Simulation summary

With HSE06, we obtain for Pd2AlGa in P4/mmm a density of states N(E) averaged over approximately E_F ± 0.2 eV of 0.256 states/eV per atom, an average band velocity magnitude at E_F of 11.48 10⁵ m/s, a Hill shear modulus of 45.59 GPa, a Young's modulus E in the Hill approximation of 125.1 GPa, an elastic stiffness constant C11 of 241.7 GPa and an elastic stiffness constant C12 of 97.56 GPa.
With GGA-PBEsol, we obtain for hexagonal TiNbWN3 in No. 174 a formation energy from the elements of -1.26 eV atom⁻¹.
With r²SCAN, we obtain for trigonal CdZn2S2Te in No. 156 an a-axis lattice constant of 4.103 Å, a unit-cell parameter c of 10.06 Å, a crystallographic density D_x of 4.923 g/cc and a mean nearest-neighbour (NN) spacing of 2.442 Å.
With vdW-DF3-opt1, we obtain for monoclinic KRbLaBiSe4 in No. 10 (remark: doubtful) a directionally averaged hole effective mass (harmonic mean) of 0.845 m_e.
With GGA-PBEsol, we obtain for monoclinic RbKZnSn in No. 11 (+1.2% (001) biaxial strain) a calculated band gap of 0.35 eV.
Calculations on rhombohedral ScYS3 in No. 161 with LDA yield a calculated band gap of 1.75 eV.
Calculations on orthorhombic yttrium orthoniobate (YNbO4) in No. 36 with HSE06 (remark: doubtful) yield a directionally averaged hole effective mass (harmonic mean) of 2.120 m_e.
With GGA-PBEsol, we obtain for hexagonal zirconium(III) nitride (ZrN) in No. 189 (under biaxial strain of +2.4% in the (0001) plane, other dimensions fixed) a density of states N(E) averaged over approximately E_F ± 0.2 eV of 0.694 states/eV per atom, a strain energy E_s of 23.20 meV atom⁻¹ and an average in-plane stress (tensile positive) of 11.45 GPa.
Calculations on tetragonal PbGe3 in No. 115 with LAK yield a formation energy from the elements of 0.17 eV atom⁻¹.
With GLLB-SC, we obtain for rhombohedral ordered Mg0.5Cd0.5S0.5Se0.5 in No. 160 a calculated smallest direct gap of 2.745 eV.
With r²SCAN, we obtain for Eu2PdPtGe6 in Amm2 a cell volume per atom of 20.1 Å³/atom.
Calculations on In3Al2P2As3 in R3m (+0.5% biaxial strain in the (0001) plane) with EV93 yield a calculated smallest direct gap of 0.995 eV.
With HSE06+D3, we obtain for BiAlSe3 in R3m a cell volume per atom of 24.9 Å³/atom.
With LDA, we obtain for beta-plumbic oxide (+1.5% (110) biaxial strain) (remark: without LO-TO splitting) a highest phonon wavenumber at q = 0 (without LO–TO splitting) of 624 cm-1. When unstrained PbO2 (P42/mnm) is measured, the highest zone-centre phonon is 653 cm⁻¹ (Raman).
With LDA, we obtain for trigonal Sn2SiC in No. 156 (+1% strain applied along the [0001] axis) a lowest q = 0 optical phonon frequency ν_opt (minus sign if imaginary) of 63.34 cm-1.
Calculations on tetragonal InBN2 in No. 115 (pressure: 1.5 GPa) with r²SCAN yield a relative volume variation of -0.665 %.